Crystal & Space group & System & experimental value & Theory & Remark & Result \\
\hline
PbSe₂Ta & P6̄m2 & - & a = 3.447, c = 9.353 Å (295 K, powder X-ray diffraction) & LDA & - & lattice constant a 3.396 Å; lattice constant c 9.283 Å; density 9.783 g/cm³; mean distance to the nearest neighbour 2.671 Å; mean distance from Se to its 3 nearest neighbours 2.565 Å \\
LuScTa2O8 & P2 & neutral Ta interstitial, 24-atom cell, from the pure elements & - & MACE-MPA-0 (machine-learned potential) & - & defect formation energy 5.29 eV \\
CeGe₂Mn₂ & I4/mmm & - & - & GGA-PBEsol & doubtful & density of states within about 0.2 eV of the Fermi level 0.977 states/eV per atom; spin polarisation near the Fermi level 3.78 % \\
AuNi & R3̄m & neutral Au_Ni, Au-rich environment, 32 atoms per supercell & - & MACE-MPA-0 (machine-learned potential) & - & defect formation energy 0.14 eV \\
SiTa₂V₃ & P6₃/mmc & - & - & GGA-PBE & - & energy of formation -0.34 eV/atom \\
alpha-cristobalite GeO₂ & - & - & GeO2 (amorphous, vitreous): shear modulus 18.1 GPa (298 K), Young's modulus 43.3 GPa (298 K) & MACE-MPA-0 (machine-learned potential) & - & shear modulus (Hill average) 24.53 GPa; Young's modulus (Hill average) 50.42 GPa; elastic constant C11 48.53 GPa; elastic constant C12 1.88 GPa; elastic constant C13 6.26 GPa; elastic constant C33 35.06 GPa \\
TaW2 & - & (10-10) film, about 8 Å thick ({211} on the underlying cubic axes) & - & r²SCAN & - & density of states within about 0.2 eV of the Fermi level 0.912 states/eV per atom \\
FeMnTe₂(112̄0) & P3̄m1 & 6.1-Å-thick slab & - & GGA-PBEsol & - & largest spin moment on one atom 3.462 μB \\
MoP & - & (10-10) film, about 14 Å thick & - & GGA-PBE & - & work function 4.78 eV \\
Cd₃Se₂Te(112̄0) & P3m1 & 4.4-Å-thick slab & - & GGA-PBEsol & - & electron affinity 3.70 eV \\
HfTiZr2O8 & P-42m & - & - & vdW-DF-cx & doubtful & hole mass (harmonic mean over directions) 2.323 m_e \\
Hf₂MgO₆Sr & I4̄2m & - & - & GGA-PBEsol & - & hole mass (harmonic mean over directions) 1.069 m_e \\
CoRh(112̄0) & P6̄m2 & 3.9-Å-thick slab & - & vdW-DF-cx & doubtful: it includes the strain energy of another functional's geometry & surface energy 3.07 J/m2 \\
AgO(101) & P4₂/mmc & 11.1-Å-thick slab & - & GGA-PBE & - & work function 5.41 eV \\
PSnSr & P4/nmm & neutral V_Sr, 24 atoms/cell & - & GGA-PBEsol & - & mean outward shift of the defect site's first shell of neighbours -0.001 Å; largest shift of a host atom 0.043 Å \\
HfO₄Zr & Pmmn & neutral V_Hf, 48-atom supercell, referenced to the pure elements & - & SevenNet-0 (machine-learned potential) & - & defect formation energy 15.87 eV \\
AsP₃Sc₄ & Pm3̄m & - & - & PET-OMat-S (machine-learned potential) & - & volume 19.3 Å³/atom \\
SSc & R3̄m & Ti_Sc, 25% Ti doping, +3% biaxial strain in the (111) plane & - & GGA-PBE & - & density of states within about 0.4 eV of the Fermi level 0.699 states/eV per atom; spin polarisation near the Fermi level 17.72 %; net spin moment of the cell 1.278 μB; largest spin moment on one atom 0.923 μB \\
normal spinel In₂MgS₄ & - & - & - & GGA-PBEsol & - & energy of formation -0.85 eV/atom \\
AlCl3 & C2/m & sheet, 1 layer & - & PBE+D3 & - & ionization energy 7.89 eV \\
NaYS2 & R-3m & - & volume 22.49 Å³/atom (302 K, diffraction) & r²SCAN & - & volume 22.7 Å³/atom \\
HfO₄V & Pc & - & - & PW91 & - & largest spin moment on one atom 0.992 μB \\
Ti3C2N & Immm & - & - & PET-OMAD-S (machine-learned potential) & - & transverse speed of sound in a polycrystal 5.739 km/s; elastic Debye temperature 888.3 K \\
AlIn₅Ni₂ & P2/m & - & - & GGA-PBE & - & energy of formation 0.09 eV/atom \\
InKS₂ & R3̄m & - & InKS2 (C2/c): volume 27.91 Å³/atom (diffraction) & PET-MAD-S 1.6 (machine-learned potential) & - & volume 24.0 Å³/atom \\
CuSnO2 & - & sheet & - & PBE+D3 & doubtful: it includes the strain energy of another functional's geometry & energy of mixing from SnO and CuO as such sheets -6.311 meV/atom \\
Ca2NBr & R-3m & - & - & SevenNet-l3i5 (machine-learned potential) & - & energy of formation -1.47 eV/atom \\
HfTiO4 & P21 & (100) surface, 4.9 Å film & - & GGA-PBEsol & - & ionization energy 7.37 eV \\
Hf₃S₄Se₂ & - & P_S (site 3 of 4) in a sheet, 1 of 12 replaced & - & GGA-PBE & - & work function 6.18 eV \\
CsCl-type CsI(110) & Pm3̄m & 13.2-Å-thick slab & CsI (Pm-3m): electron affinity 0.1 eV & HSE06 & - & electron affinity 1.37 eV \\
Cl₂KTl & P3̄m1 & - & - & PET-OMAD-S (machine-learned potential) & - & volume 31.1 Å³/atom \\
C₂Zr₃(0001) & R3̄c & 10.7-Å-thick slab & - & vdW-DF-C09 & doubtful: it includes the strain energy of another functional's geometry & surface energy 1.49 J/m2 \\